Computed values

| Compound | Symmetry | System | observed | Theory | Mean atomic volume [Å³ per atom] |
|---|---|---|---|---|---|
| beta-silicon nitride | #176 | - | volume 10.39 Å³/atom (150 K, diffraction) | non-SCC DFTB (tight binding) | 10.5 |
| ordered Si0.5Ge0.5 | #44 | - | - | r2SCAN+rVV10 | 21.3 |
| AgCuZn2 | P4/mmm | +1.5% uniaxial strain along [110] | - | DFT-PBEsol | 13.7 |
| K-Pd-In compound KPdIn | #216 | - | - | CHGNet 0.3.0 (machine-learned potential) | 28.3 |